First-principles data

Within r²SCAN, triclinic HfTa₉O₂₅ (space group P1̄, triclinic) is found to have an energy above competing phases of 45 meV/atom.
Rh2Ge3Te3 (space group Pca21) was studied in r2SCAN+rVV10, where its formation energy equals -0.4 eV per atom.
A (010) slab of orthorhombic CsBiMo₂O₈ (space group Pccm, orthorhombic) was studied in r²SCAN (remark: may be polar), where its surface energy equals 1.0 J/m².
Within G0W0@r2SCAN (with r2SCAN's spin-orbit coupling added), Ag2Ga2Te3S (space group C2) is found to have a calculated least direct gap by G0W0 with spin-orbit coupling of 1.39 eV and a calculated excess of the least direct gap over the band gap by G0W0 with spin-orbit coupling of 0.00 eV.
LaLu3Cr6O24 (space group P-1) was studied in r²SCAN, where its density equals 4.77 g/cm³, its energy above competing phases equals 17 meV/atom and its cohesive energy equals 5.57 eV/atom.
tetragonal Ti₆Ni₁₇Ge₄Si₃ (space group I4mm, tetragonal) was studied in r²SCAN, where its density equals 7.68 g/cm³, its energy above competing phases equals 15 meV/atom, its cohesive energy equals 5.14 eV/atom and its states at Fermi level equals 0.55 per eV per atom.
orthorhombic La₂Rh (space group Pnnm, orthorhombic) was studied in r²SCAN, where its formation energy equals -0.6 eV per atom.
Within HSE, tetragonal NiTa₂O₆ (space group P4₂/mnm, tetragonal) is found to have a formation energy of -2.6 eV per atom.
Within r²SCAN, BaMn2P2 (space group I4/mmm) is found to have a largest atomic moment of 3.71 μB and a magnetisation of 0.00 T. Experimentally, it has an ordered moment of 4.2 μB (for Mn, give or take 0.1, at a low temperature).
hexagonal CoPt₂ (space group P6₃mc, hexagonal) was studied in GGA-PBEsol, where its formation energy equals 0.0 eV per atom.
Within HSEsol, K2NaSiH3S2 (space group I4cm) is found to have a formation energy of -0.7 eV per atom.
Within r²SCAN, a (101̄3) slab of hexagonal ScMo₃N₆ (space group P6₃22, hexagonal) is found to have a surface energy of 1.0 J/m².
Within r2SCAN+rVV10, tetragonal Ba₄PtSe₃ (space group I4/mmm, tetragonal) is found to have a calculated band gap of 2.5 eV.
Within HSE, monoclinic Nb₂O₅ (space group C2/m, monoclinic) is found to have a calculated least direct gap of 4.14 eV. When Nb2O5 (orthorhombic, Pbam) is measured, the band gap is 3.5 eV.
Within HSE, cubic RaBaGaTaO₆ (space group F4̄3m, cubic) is found to have a calculated least direct gap of 5.55 eV and a calculated band gap with spin-orbit coupling of 5.37 eV.
Within r²SCAN, tetragonal Rb₂ScAl₉C₂Se₁₂ (space group P4̄m2, tetragonal) is found to have a net magnetic moment of 0.0 μB per atom.
Within r²SCAN, orthorhombic Fr₂Pd₃Se₄ (space group Fmmm, orthorhombic) is found to have a net magnetic moment of 0.0 μB per atom.
Mg5Sn3Si2P10 (space group I-4) was studied in r2SCAN+rVV10, where its volume equals 23 Å³ per atom.
hexagonal Sc₂Nb₂AlC₂Cl (space group P6̄m2, hexagonal) was studied in r²SCAN, where its formation energy equals -1.0 eV per atom.
Within r2SCAN+rVV10, rhombohedral YNiCl (space group R3̄m, rhombohedral) is found to have a density of 4.60 g/cm³, an energy above competing phases of 231 meV/atom, a cohesive energy of 4.69 eV/atom and a states at Fermi level of 0.29 per eV per atom.
Within r²SCAN, rhombohedral Hf₂TaMoC₄ (space group R3̄m, rhombohedral) is found to have a density of 12.35 g/cm³, an energy above competing phases of 9 meV/atom, a cohesive energy of 7.88 eV/atom and a states at Fermi level of 0.17 per eV per atom.
rhombohedral Mo₂AuN (space group R3̄m, rhombohedral) was studied in r²SCAN, where its net magnetic moment equals 0.0 μB per atom.
orthorhombic NiRu₂Al₃ (space group Pmma, orthorhombic) was studied in r²SCAN, where its bulk modulus equals 205 GPa.
Within r²SCAN, Zr5Ga3 (space group P63/mcm) is found to have a formation energy of -0.6 eV per atom.